Experimentally, undoped Sn3N4 (γ, spinel, Fd-3m) has a band gap of 1.6 eV (direct, approximate). According to mBJ, an oxygen atom occupying a nitrogen lattice site (O_{N}) (site 2 of 2) in beta-tin nitride (sublattice concentration 1/16) has a calculated largest energy gap near the Fermi level of 0.931 eV and a calculated HOMO-LUMO gap of 0.000 eV.
At the PBE level, the (11-20) surface plane of ordered Mg0.5Zn0.5O (space group #166) (4.5 Å thick) shows an electron affinity χ of 4.11 eV.
Measurements on CsCl (Pm-3m) find a band gap of 8.3 eV (CsCl type, mostly low-temperature values). According to PBE, cesium chloride (space group #221) has a calculated minimum vertical band gap of 5.257 eV.
In experiments on Fe2KAs2 (I4/mmm), a = 3.825, c = 13.785 Å (1.7 K, neutron powder diffraction). According to PBEsol, Fe2KAs2 (space group #139) has a unit-cell parameter a of 3.682 Å, a c lattice constant of 13.93 Å, a ρ of 5.284 g cm⁻³, an average distance from each atom to its closest neighbor of 2.522 Å and a separation of the closest pair of atoms of 2.321 Å.